Simulation summary

NiAs-type IrSn, external pressure of 3 GPa | r²SCAN | mean atomic volume 19.1 Å3/atom [experiment: IrSn (P63/mmc) at ambient pressure: volume 19.05 Å³/atom (diffraction)]
TaGe2 (P6222), at 5 GPa | HSE06 | softest optical mode frequency at q = 0 (negative if unstable) 70.49 cm-1
MoWV4 (F-43m) | HSE06 | bulk modulus K 252 GPa
tetragonal Mg4AgAl (I422, #97) | PBEsol | average DOS within approximately ±0.2 eV of the Fermi level 0.428 states/eV per atom | intraband plasma frequency ω_p (isotropic average) 6.464 eV | ħω_p,ab 6.564 eV | intraband plasma energy for polarisation parallel to the c axis 6.259 eV | orientationally averaged ρλ figure of merit 10.91 10⁻¹⁶ Ω m² | basal-plane ρλ 10.48 10⁻¹⁶ Ω m²
Cd2PtAg (P4/mmm) | SevenNet-l3i5 (machine-learned potential) | second-order elastic constant C11 149.9 GPa | second-order elastic constant C12 78.62 GPa | second-order elastic constant C13 108.4 GPa | second-order elastic constant C33 152.7 GPa | second-order elastic constant C44 31.14 GPa
monoclinic Au2ZnSiSe2S2 (C2, #5) | HSE06 (remark: doubtful: it relaxed to a cell whose proportions differ from the given one's by over 8%) | bulk modulus K 35 GPa
anti-CdI2-type Ti2O | MS-B86bl | mean atomic volume 12.3 Å3/atom
Rb2NaLiTe2 (P-4m2) | r2SCAN-L | ΔH_f -1.18 eV atom⁻¹
tetragonal TaW (P4/nmm, #129) | RPA@r2SCAN | ΔH_f -0.06 eV atom⁻¹
tetragonal ZrV3P2 (I4mm, #107) | MS-B86bl | ΔH_f -0.89 eV atom⁻¹
hexagonal ZrNi2Sn (P6_3/mmc, #194) | SCAN | mean atomic volume 15.7 Å3/atom [experiment: ZrNi2Sn (Fm-3m): volume 15.38 Å³/atom (diffraction)]
ScAl3N4 (P3m1), +1% biaxial strain in the (0001) plane, other dimensions held | vdW-DF2 | strain energy 2.777 meV/atom | average in-plane normal stress (+ tensile, − compressive) 3.825 GPa
tetragonal Tl2BiOF5 (I4mm, #107) | HSE06 | softest optical mode frequency at q = 0 (negative if unstable) -44.67 cm-1
monoclinic GaSBr (C2/m, #12) | LDA (remark: doubtful) | electron band mass 0.49 m0
YCuNiGe2 (I-4m2) | PBEsol | mean atomic volume 15.9 Å3/atom
rhombohedral ordered In0.2Al0.8P (R3m, #160), external pressure of 1.5 GPa | PBEsol | softest optical mode frequency at q = 0 (negative if unstable) 49.81 cm-1
tetragonal TaNbWMo (P4mm, #99) | PBEsol | softest optical mode frequency at q = 0 (negative if unstable) 125.3 cm-1 | basal-plane ρ_e-ph at 300 K 4.286 uOhm cm | 300 K lattice-scattering resistivity along c 4.514 uOhm cm | electron-phonon coupling strength λ 0.245 | electron mean free path at 300 K 17.11 nm
tetragonal Ta2NbRu (P4/mmm, #123) | optPBE-vdW | average DOS within approximately ±0.4 eV of the Fermi level 0.596 states/eV per atom
BaLuTe2 (R-3m) | LDA | mean atomic volume 31.8 Å3/atom
monoclinic In2S (C2/m, #12) | PBEsol (remark: without LO-TO splitting) | top zone-centre optical mode 216 cm-1
InAlSb2 (R3m), +1.5% biaxial strain in the (0001) plane | PBEsol | strain energy 3.977 meV/atom | average in-plane normal stress (+ tensile, − compressive) 1.439 GPa
InGa4AlSb6 (P3m1) | LDA | ΔH_f -0.12 eV atom⁻¹
tetragonal MgLi2SiTe4 (I-42m, #121), uniaxial strain ε = -1% along [100] | MN12-L | theoretical bandgap energy 1.81 eV
monoclinic YScO4 (Cm, #8) | r2SCANh | theoretical bandgap energy 5.09 eV